Calculated properties

crystal & space group & system & method & calculated band gap E$_{g}$ [eV] & expt. \\
\hline
calcium hexafluoroplumbate (CaPbF$_{6}$) & R$\bar{3}$ & - & DFT (PBE) & 3.52 & - \\
Hg$_{2}$TeI$_{2}$ & P4$_{1}$2$_{1}$2 & - & r²SCAN+rVV10 & 0.00 & - \\
Sr$_{2}$InOsO$_{6}$ & P2$_{1}$/c & - & hybrid DFT (HSE06) & 2.50 & - \\
zirconium monochloride (ZrCl) & P$\bar{3}$m1 & - & hybrid DFT (HSE06) & 0.00 & - \\
LuAP (LuAlO$_{3}$) & R$\bar{3}$c & - & DFT (PBE) & 4.97 & - \\
Tl$_{2}$CdSnSe$_{4}$ & I$\bar{4}$2m & - & DD-r²SCANH with spin-orbit coupling & 1.21 & band gap 1.39 eV (optical) \\
Ba$_{2}$LaBiO$_{6}$ & R$\bar{3}$ & - & DD-r²SCANH with spin-orbit coupling & 4.44 & Ba2LaBiO6 (C2/m): band gap 1.6 eV (optical absorption) \\
LaCoGe & P2$_{1}$3 & - & DFT (PBE) & 0.00 & - \\
tellurium tetrafluoride (TeF$_{4}$) & P2$_{1}$2$_{1}$2$_{1}$ & - & hybrid DFT (HSE06) & 5.79 & - \\
Li2HgSc2Te5 & R3m, no. 160 & start: r²SCAN & GW (G0W0 from r²SCAN) & 1.20 & - \\
CdInAsS & R3m & - & HSE06 with spin-orbit coupling & 0.50 & - \\
rock-salt potassium fluoride & - & - & DD-r²SCANH & 12.21 & band gap 10.9 eV (rocksalt, 80 K, direct, Γ15(3/2)-Γ1 interband threshold, optical absorption) \\
barium tin fluoride BaSnF6 & P63/mmc & - & DFT (PBE) & 5.54 & - \\
beryllium carbonate (BeCO$_{3}$) & Ama2 & - & DD-r²SCANH & 10.91 & - \\
Cs$_{2}$BeSiO$_{4}$ & C2 & - & r²SCAN+rVV10 & 5.36 & - \\
Ba$_{2}$ZnBr$_{4}$F$_{2}$ & Pm & - & DFT (r2SCAN) & 3.14 & - \\
Ba$_{2}$BiFeO$_{6}$ & Fm$\bar{3}$m & - & r²SCAN+U & 0.44 & - \\
KCaBiF6 & P-6 & - & hybrid DFT (HSE06) & 6.89 & - \\
KHgF$_{3}$ & P4/mmm & - & hybrid DFT (HSE06) & 3.32 & - \\
CaGeOTeS & P2$_{1}$2$_{1}$2$_{1}$ & - & HSE06+D3 & 2.92 & - \\
Li$_{2}$Y$_{2}$CdTe$_{5}$ & P3m1 & - & hybrid DFT (HSE06) & 1.63 & - \\
Ca2SnO4 & Pbam & - & DD-r²SCANH with spin-orbit coupling & 5.74 & band gap 5.05 eV \\
ScCrF5 & P-1 & - & r²SCANh & 3.97 & - \\
Li$_{2}$BeP$_{4}$O$_{12}$ & P$\bar{4}$ & - & hybrid DFT (HSE06) & 7.79 & - \\